| formula | space group | case | theory | result | experiment |
|---|---|---|---|---|---|
| N4Sc4Ti(100) slab | I4/m | 10.4 Å thick | r2SCAN | D(E) averaged from about 0.2 eV below to about 0.2 eV above EF 0.475 states/eV per atom | - |
| GaIn7S3Se5 | Pm | sheet, 2 ML | rVV10 | CBM effective mass 0.16 m0 | - |
| Cr3Hf | C2/m | Sc replacing Hf (ScHf) (16-fold site), 1 in every 9 substituted | HSE06 | D(E) averaged from about 0.4 eV below to about 0.4 eV above EF 0.490 states/eV per atom | - |
| Ruddlesden–Popper O7Sr3Ti2 | I4/mmm | Si replacing Ti (SiTi), 1 in every 8 substituted | HSE06 | computed widest gap in the density of states around EF 3.373 eV; computed gap between the highest occupied and lowest unoccupied levels 3.373 eV | undoped O7Sr3Ti2 (I4/mmm): band gap = 3.14 eV (powder, UV-visible diffuse reflectance) |
| Mo2SeTe3 | Pm | - | rVV10 | volume 25.8 Å3/atom | - |
| Al2BInP4 | R3m | Ga replacing Al (GaAl) (site 1 of 2), 1 in every 8 substituted | r²SCAN+rVV10 | ΔE_sub 0.46 eV | - |
| CHgN2 | P21/c | Sb replacing Hg (SbHg), 1 in every 8 substituted | HSE06 | computed widest gap in the density of states around EF 1.755 eV; computed gap between the highest occupied and lowest unoccupied levels 0.000 eV | - |
| Ga5LaPd | P4/mmm | neutral Pd vacancy (VPd), 28-atom simulation cell | HSE06 | D(E) averaged from about 0.4 eV below to about 0.4 eV above EF 0.364 states/eV per atom | - |